r2SCANh, of the electrons alone, at long wavelengths run on wurtzstannite copper zinc germanium sulfide finished: birefringence = 0.114, refractive index = 2.602 [experiment: Cu2ZnGeS4 (I-4): refractive index = 2.65 (at 886 nm, variable-angle spectroscopic ellipsometry)]
B3LYP, of the electrons alone, at long wavelengths run on CuMg2GaS4 (Pmn21) finished: birefringence = 0.051, refractive index = 2.166
r2SCANh, of the electrons alone, at long wavelengths run on chalcopyrite magnesium silicon phosphide finished: birefringence = 0.046, refractive index = 2.704
r2SCAN, of the electrons alone, at long wavelengths run on SnTi₂O₆ (P3̄1m) finished: birefringence = 0.272, refractive index = 2.378
HSE06, on the structure from r2SCAN+U, of the electrons alone, at long wavelengths run on WO₅P (Pna2₁) finished: birefringence = 0.375, refractive index = 2.072
r2SCANh, of the electrons alone, at long wavelengths run on weberite-type La3TaO7 (Cmcm) finished: birefringence = 0.022, refractive index = 2.063
HSEsol, of the electrons alone, at long wavelengths run on defect chalcopyrite cadmium gallium telluride (I4̄) finished: birefringence = 0.023, refractive index = 2.889 [experiment: refractive index = 3 (spectroscopic ellipsometry)]
HSE06, on the structure from r2SCAN, of the electrons alone, at long wavelengths run on CrAl₃O₆ (R3) finished: birefringence = 0.012, refractive index = 1.880